When Pb2TiO4 [#139] is calculated with GW (G₀W₀@PBEsol), the computed Eg^dir is 2.889 eV.
We ran PBEsol+U on tetragonal PbTiO3 [#99] and found that its average volume per atom is 12.4 Å3/atom. When PbTiO3 (P4mm) is measured, the volume is 12.62 Å³/atom (298 K, diffraction).
We ran PET-OMAD-S+D3(BJ) (machine-learned potential) on Ga3AlP3As [Amm2] (-2.4% uniaxial strain along [100]) and found that its strain energy Es is 4.384 meV atom⁻¹ and its uniaxial tensile stress (negative in compression) is -2.902 GPa.
When RbAlO2 [#227] (using the CsAlO2 cell parameters) is calculated with DFT (PBEsol), the Poisson's ratio νH in the Hill approximation is 0.294, the polycrystalline P-wave velocity is 6.240 km/s, the transverse acoustic velocity vT in polycrystalline form is 3.371 km/s and the θD from the mean sound velocity is 437.9 K.
We ran DFT (LDA) on ordered AlP0.5As0.5 [#31] and found that its bulk modulus B is 81 GPa.
We ran MACE-MPA-0 (machine-learned potential) on Au4In2Pd3Sb3 [#156] and found that its ΔHf is -0.03 eV atom⁻¹.
When TaTiN2 [P-6m2] is calculated with MACE-MPA-0 (machine-learned potential), the average volume per atom is 10.4 Å3/atom.
We ran DFT (LDA) on ZrSSe [P3m1] and found that its ΔHf is -1.51 eV atom⁻¹.
We ran DFT (PBEsol) on SrYbMg4Bi4 [C2/m] (remark: 4f levels left out) and found that its directionally averaged hole effective mass (harmonic mean) is 0.083 m_e.
We ran DFT (LDA) on GaAl5P3As3 [#156] (biaxial ε∥ = +1%, (0001) plane) and found that its directionally averaged hole effective mass (harmonic mean) is 0.273 m_e, its strain energy Es is 2.343 meV atom⁻¹ and its average in-plane stress (tensile positive) is 1.756 GPa.
We ran DFT (PBEsol) on ordered Ge0.5Si2.5N4 [#6] (+6.75% shear, axes [010] and [001]) and found that its electron effective mass m* is 0.46 m_e.
When Sr2Ca2Ni3F14 [P-62m] is calculated with DFT (r2SCAN), the largest single-site spin moment (m_max) is 1.760 μ_B.
When RuFeCS [#31] is calculated with DFT (PBEsol), the ΔHf is 0.19 eV atom⁻¹.
When RbZnMnF6 [Imma] is calculated with DFT (r2SCAN), the magnetic moment is 0.00 μB per atom.
We ran PET-OMat-S (machine-learned potential) on TiC [Fm-3m] (on the lattice of HfC) and found that its bulk modulus B is 94 GPa. Experiment gives unstrained TiC (rock-salt, Fm-3m) a bulk modulus of 242 GPa.
When hexagonal Sb2Ge2Te5 [P-3m1] is calculated with PET-OMat-S (machine-learned potential) (remark: doubtful: it includes the strain energy of another functional's geometry), the ΔHf is -0.11 eV atom⁻¹. When it is measured, the formation enthalpy is -96.16 kJ/mol (layered tetradymite-like, 298 K, silver-saturated, extrapolated from 455-505 K, EMF of galvanic cells).
We ran DFT (r2SCAN) on TiMoSe4 [#187] and found that its near-Fermi-level density of states (DOS, window half-width ≈ 0.2 eV) is 0.168 states/eV per atom.
We ran DFT (PBE) on Au3PdSn4 [#10] (uniaxial [100] strain of +1%) and found that its near-Fermi-level density of states (DOS, window half-width ≈ 0.2 eV) is 0.339 states/eV per atom, its strain energy Es is 0.634 meV atom⁻¹ and its uniaxial tensile stress (negative in compression) is 0.927 GPa.
When NaLaZr2O6 [#123] is calculated with DFT (PBE), the isotropic shear modulus μ (Hill approximation) is 75.30 GPa, the modulus of elasticity (Hill average) is 194.8 GPa, the elastic stiffness c11 is 291.5 GPa, the elastic stiffness c12 is 62.70 GPa and the elastic stiffness c13 is 98.95 GPa.
We ran hybrid DFT (HSE06) on In3AlSb2As2 [C2] (-0.8% biaxial strain in the (100) plane) and found that its computed Eg^dir is 0.637 eV.
We ran DFT (PBEsol) on Ni3Al4 [C2/m] (+2% uniaxial strain along [010]) and found that its average volume per atom is 14.1 Å3/atom.
We ran DFT (PBEsol) on In2ScAlN4 [#160] (biaxial ε∥ = -0.5%, (0001) plane) and found that its ε⊥ (normal to the (0001) plane) is 0.244 %.
We ran DFT (PBE) on BiTe [#166] (remark: doubtful) and found that its average Fermi velocity is 11.25 10⁵ m/s.
We ran optB88-vdW on W2O5 [Cmmm] (+0.5% biaxial strain in the (001) plane) and found that its near-Fermi-level density of states (DOS, window half-width ≈ 0.2 eV) is 0.262 states/eV per atom, its strain energy Es is 1.144 meV atom⁻¹ and its average in-plane stress (tensile positive) is 2.615 GPa.